crystal	space group	system	functional	remark	result	measured
CoAl4	R-3m	(10-11) surface, 7.3 Å film	DFT-PBE	-	density of states N(E) averaged over approximately EF ± 0.2 eV 0.618 states/eV per atom; spin polarisation near the Fermi level -8.74 %; highest spin magnetic moment among all atomic sites 0.749 μB	-
tetragonal ordered Cs₀.₅K₁.₅LiLaCl₆	P-4m2	-	HSE06@PBE	doubtful: the result may have an error that comes from the set-up or the analysis	computed energy gap 8.18 eV	-
orthorhombic Ag₇Ca₂	Cmcm	-	DFT-PBE	-	ΔHf -0.24 eV atom⁻¹	formation enthalpy -169 kJ/mol (by solution calorimetry)
monoclinic InCsSe₃	P2₁/c	(010) facet, 11.8 Å film	DFT (LDA)	-	computed minimum vertical band gap 1.518 eV	-
LiPN2	I-42d	(110) surface, 6.4 Å film	PET-OMat-S+D3(BJ) (machine-learned potential)	-	E_surf 2.37 J/m²	-
cubic TiKRbCl₆	F-43m	vanadium at the Ti position, 1 in 4	DFT-PBEsol	-	total spin magnetic moment of the cell 1 μB; highest spin magnetic moment among all atomic sites 0.970 μB	-
GeSb2S2Te2	R3m	neutral Sb vacancy (next to 6 Te), 28-atom cell, from the pure elements	DFT-r2SCAN	doubtful: it includes the strain energy of another functional's geometry	formation energy E_f 1.16 eV	-
tetragonal CdLi₂GeSe₄	I-42m	Zn at the Cd position, 1 in 5	DFT-r2SCAN	-	unit cell dimension a 5.752 Å; unit-cell edge length c 11.72 Å; average bond length at the dopant site (4 nearest neighbors) 2.492 Å; relative change in mean atomic volume -1.236 %	-
tetragonal Cu₂YGe₂	I4/mmm	-	DFT-PBEsol	-	computed energy gap 0.00 eV	-
ThCr2Si2-type Ru₂BaAs₂	I4/mmm	(101) facet, 4.0 Å film	DFT-r2SCAN	-	ionisation energy 4.32 eV	-
monoclinic HfO2	P21/c	(001) surface, 7.8 Å film	PET-OMAD-S (machine-learned potential)	-	E_surf 1.52 J/m²	-
rock-salt PbSe	Fm-3m	-	AM05	-	computed widest gap in the density of states around EF 0.410 eV; computed ε(lowest unoccupied) − ε(highest occupied) 0.410 eV	band gap 0.26 eV (halite, 298 K)
tetragonal ordered Ta₂Se₀.₅S₀.₅	P4mm	(110) facet, 4.7 Å film	PET-MAD-S 1.6 (machine-learned potential)	-	E_surf 1.60 J/m²	-
orthorhombic MoW₂Ge₂Si₄	Fmm2	(100) facet, 4.6 Å film	DFT-r2SCAN	-	E_surf 2.02 J/m²	-
rhombohedral VF₃	R-3c	-	DFT-r2SCAN	-	ΔHf -3.29 eV atom⁻¹	formation enthalpy -1263 kJ/mol, or -3.272 eV/atom (quoted experimental enthalpy)
delta′-NbN	P6₃/mmc	-	AM05	-	mean atomic volume 10.6 Å^3/atom	volume 10.55 Å³/atom (diffraction)